Computed values

1. tetragonal SrMnCl₄ (space group I4₁/a, No. 88): r2SCAN+U+rVV10 modulus of rigidity (G) 10 GPa, E 28 GPa
2. monoclinic CrZrO₄ (space group C2/c, No. 15): r2SCAN+U modulus of rigidity (G) 98 GPa, E 258 GPa
3. monoclinic In₅S₇ (space group C2/m, No. 12): r²SCAN modulus of rigidity (G) 23 GPa, E 58 GPa
4. tetragonal Pd₅ZnSe (space group P4/mmm, No. 123): r²SCAN modulus of rigidity (G) 52 GPa, E 140 GPa
5. sulvanite Cu3NbTe4 (space group P-43m): r²SCAN modulus of rigidity (G) 23 GPa, E 57 GPa
6. double perovskite LiLa₂RuO₆: r²SCAN modulus of rigidity (G) 59 GPa, E 150 GPa
7. trigonal RaCa₂O₃ (space group P3̄m1, No. 164): r²SCAN modulus of rigidity (G) 55 GPa, E 138 GPa
8. alpha-Na₂PtO₃: r²SCAN modulus of rigidity (G) 61 GPa, E 154 GPa
9. Zn2SiO4-III (space group Pnma): r²SCAN modulus of rigidity (G) 38 GPa, E 99 GPa
10. orthorhombic SrO₃ (space group Aea2, No. 41): r2SCAN+rVV10 modulus of rigidity (G) 21 GPa, E 58 GPa
11. ZrIrSb (space group F-43m): r²SCAN modulus of rigidity (G) 77 GPa, E 199 GPa
12. half-Heusler ScPtSb: r2SCAN+rVV10 modulus of rigidity (G) 62 GPa, E 159 GPa
13. monoclinic Er₄UC₄ (space group C2/m, No. 12): r²SCAN modulus of rigidity (G) 75 GPa, E 187 GPa
14. tetragonal Y₂NpS₃ (space group I4/mmm, No. 139): r²SCAN modulus of rigidity (G) 51 GPa, E 129 GPa
15. trigonal Sc₃Sb₂S (space group P3̄m1, No. 164): r2SCAN+rVV10 modulus of rigidity (G) 50 GPa, E 124 GPa
16. orthorhombic RhCuGa₂ (space group Cmme, No. 67): r²SCAN modulus of rigidity (G) 81 GPa, E 209 GPa
17. thortveitite-type calcium pyroarsenate: r²SCAN modulus of rigidity (G) 39 GPa, E 102 GPa
18. Ag2CdO4 (space group I41/a): r2SCAN+U modulus of rigidity (G) 45 GPa, E 121 GPa
19. hexagonal SrSb₄O₁₁ (space group P6₃22, No. 182): r²SCAN modulus of rigidity (G) 66 GPa, E 175 GPa
20. zinc-blende ZnSe (space group F4̄3m, No. 216): r²SCAN modulus of rigidity (G) 30 GPa, E 78 GPa; vs measured: shear modulus = 28.9 GPa (polycrystal, ultrasonic pulse-echo overlap), Young's modulus = 70.3 GPa
21. hexagonal Ni₂SbTe (space group P6̄m2, No. 187): r²SCAN modulus of rigidity (G) 47 GPa, E 124 GPa
22. trigonal potassium nickel(IV) periodate (space group P312, No. 149): r2SCAN+U modulus of rigidity (G) 33 GPa, E 85 GPa
23. Sc3HgN (space group Pm-3m): r²SCAN modulus of rigidity (G) 95 GPa, E 225 GPa
24. monoclinic indium arsenate (space group P2₁/c, No. 14): r²SCAN modulus of rigidity (G) 105 GPa, E 268 GPa
25. Cs2K2OI2 (space group I4/mmm): r²SCAN modulus of rigidity (G) 5 GPa, E 12 GPa
26. CaMg3Zn (space group P21/m): r²SCAN modulus of rigidity (G) 18 GPa, E 47 GPa
27. rhombohedral Sc₂CO (space group R3̄m, No. 166): r2SCAN+rVV10 modulus of rigidity (G) 131 GPa, E 315 GPa
28. orthorhombic ordered Hg₀.₂₅Zn₀.₇₅S (space group Pmn2₁, No. 31): r²SCAN modulus of rigidity (G) 29 GPa, E 76 GPa
29. Na12LiIn6 (space group R-3): r2SCAN+rVV10 modulus of rigidity (G) 11 GPa, E 27 GPa
30. orthorhombic HfTiN (space group Cmmm, No. 65): r²SCAN modulus of rigidity (G) 114.1 GPa, E 289 GPa
31. tetragonal Ag₃GeTe₄ (space group I4̄2m, No. 121): r2SCAN+rVV10 modulus of rigidity (G) 10 GPa, E 27 GPa
32. hexagonal RePd₃ (space group P6̄m2, No. 187): r2SCAN+rVV10 modulus of rigidity (G) 80 GPa, E 216 GPa